DFT results

When In2GaP2Sb(11-20) (space group P3m1) (t_film = 4.3 Å) is calculated with PBE, the mean distance to the nearest neighbour is 2.484 Å, the distance between the film's outermost nuclei is 3.292 Å and the shortest distance between two atoms is 2.318 Å.
When CdIn(110) (space group P4/nmm) (t_film = 8.9 Å) is calculated with PBE+D3, the density of states within about 0.2 eV of the Fermi level is 0.421 states/eV per atom.
We ran PBE+rVV10L on lutetium orthotantalate(010) (space group Pc) (t_film = 15.1 Å) and found that its ionization energy is 7.4 eV.
When Sb incorporated on the Si sublattice (Sb_Si) in orthorhombic magnesium silicon nitride (site fraction 1/8) is calculated with PBEsol, the lattice constant a is 5.402 Å, the lattice constant b is 6.486 Å, the lattice constant c is 5.066 Å, the mean distance from the doped site to its 4 nearest neighbours is 2.073 Å and the change in volume per atom is 4.108 %.
When RbYCdAs2(010) (space group Cmc21) (t_film = 15.0 Å) is calculated with PBE0@PBE, the computed smallest direct gap is 1.617 eV.
We ran PBEsol on orthorhombic chromium monoboride(001) (t_film = 14.5 Å) and found that its work function is 4.8 eV. Experiment gives CrB (Cmcm) a work function of 3.02 eV (extrapolated to 0 K from linear high-temperature dependence).
When a neutral As-on-Ga antisite defect (As_Ga) (site 3 of 5) in In2Ga5As7 (space group P1) (28-atom cell, μ_i = μ_i(pure element)) is calculated with LDA (remark: doubtful: it includes the strain energy of another functional's geometry), the formation energy is 1.6 eV.
When a sheet of WMoSe4 (space group Pmmn) (1 layer) is calculated with HSE06+D3(BJ)-ATM, the electron affinity is 3.5 eV.
We ran PBEsol on HfZr3N4 (space group P-3m1) and found that its lattice constant a is 3.153 Å and its lattice constant c is 21.71 Å.
We ran HSE06@PBE on a freestanding sheet of Al2PCl (space group Pmn21) (1 ML) and found that its computed smallest direct gap is 2.524 eV.
When the (110) surface of Mo (space group Im-3m) (20.1 Å film) is calculated with PBE, the mean distance to the nearest neighbour is 2.699 Å, the distance between the film's outermost nuclei is 17.70 Å and the shortest distance between two atoms is 2.652 Å.
We ran LDA on Al incorporated on the vanadium sublattice (Al_V) in TiVS4 (space group P-3m1) ((0001)-oriented, in-plane biaxial strain of -2.4%, 1 of 4 sites doped) and found that its density of states within about 0.4 eV of the Fermi level is 0.411 states/eV per atom and its largest spin moment on one atom is 0.000 μB.
When Co2Cu (space group I4/mmm) is calculated with PET-OMat-S (machine-learned potential), the shear modulus (Hill average) is 74.52 GPa, the Young's modulus (Hill average) is 195.4 GPa, the elastic constant C11 is 289.5 GPa, the elastic constant C12 is 80.44 GPa, the elastic constant C13 is 151.2 GPa and the elastic constant C33 is 206.0 GPa.
We ran PBE on Ta2TiVSe8 (space group C2/m) (remark: doubtful: it includes the strain energy of another functional's geometry) and found that its formation energy is -0.7 eV per atom.
When a (11-20)-oriented slab of tantalum(III) nitride (roughly 9 Å in thickness, outermost Ta sites occupied by V) is calculated with PBEsol, the magnetic moment is 0.3 μB per atom.
When a neutral vacancy on the Fe sublattice (V_Fe) in barium monoferrite (BaFe2S4) (space group I4/m) (28-atom supercell) is calculated with PBE, the net spin moment of the cell is 2 μB and the largest spin moment on one atom is 2.580 μB.
We ran rSCAN on ordered InAs0.2Sb0.8 (space group R3m) and found that its density of states within about 0.4 eV of the Fermi level is 0.041 states/eV per atom.
When a neutral vacancy on the Nb sublattice (V_Nb) in NbPS (space group Immm) (30-atom supercell) is calculated with PBEsol, the density of states within about 0.4 eV of the Fermi level is 0.305 states/eV per atom.
We ran r²SCAN on tetragonal scheelite bismuth vanadium tetraoxide(001) (t_film = 5.8 Å) and found that its electron affinity is 4.6 eV.
We ran LDA on a neutral Mo-on-vanadium antisite defect (Mo_V) in MoVS2Se2 (space group P-6m2) (24-atom cell, μ_i = μ_i(pure element)) (remark: doubtful: it includes the strain energy of another functional's geometry) and found that its formation energy is 0.1 eV.
When SnZnSe2 (space group R3m) is calculated with r²SCAN+D3(BJ) (remark: doubtful), the electron effective mass is 0.14 electron masses.
When a (100)-oriented slab of TaTiSi2 (ca. 10 Å thick, in the ordered crystal's own setting) is calculated with PBE+rVV10L, the density of states within about 0.2 eV of the Fermi level is 0.627 states/eV per atom.
We ran SevenNet-l3i5 (machine-learned potential) on a neutral Se-on-Cd antisite in zinc-blende CdSe (space group F-43m) (32-atom cell, Se-rich) and found that its formation energy is 1.1 eV.
When ordered Sr0.75Ca0.25Si2 (space group R32) is calculated with r²SCAN, the lattice constant a is 9.165 Å and the lattice constant c is 11.30 Å.
We ran HSEsol on In2GaAs3(11-20) (space group P3m1) (t_film = 6.3 Å) and found that its electron affinity is 4.5 eV.
We ran PBE on a freestanding sheet of ordered W0.5Mo0.5Te2 (space group Pmn21) (1 ML) and found that its work function is 4.3 eV.
We ran PBE+D3(BJ) on the (11-20) surface of wurtzite GaSb (space group P63mc) (6.5 Å film) and found that its ionization energy is 4.8 eV. Measurements on GaSb (F-43m) find an ionisation energy of 4.91 eV.
When Al3BP4 (space group P-43m) is calculated with PBE, the density is 2.440 g/cm³, the mean distance to the nearest neighbour is 2.178 Å, the lattice constant a is 5.275 Å, the mean distance from B to its 4 nearest neighbours is 2.064 Å and the mean distance from Al to its 4 nearest neighbours is 2.367 Å.
When Sr3P4(010) (space group Fdd2) (t_film = 4.3 Å) is calculated with PBE0@PBE, the ionization energy is 3.9 eV.
When herzenbergite (stannous sulfide) is calculated with PBE, the volume is 26 Å³ per atom. Measurements on it find a volume of 24.19 Å³/atom (diffraction).
When tetragonal strontium titanium trioxide(100) (t_film = 8.2 Å) is calculated with PBE, the electron affinity is 3.6 eV. In experiments on SrTiO3 (perovskite, Pm-3m), the electron affinity is 4.1 eV (single crystal).
We ran PBE on Li2ScBiS4(010) (space group C2/m) (t_film = 3.8 Å) and found that its electron affinity is 2.9 eV.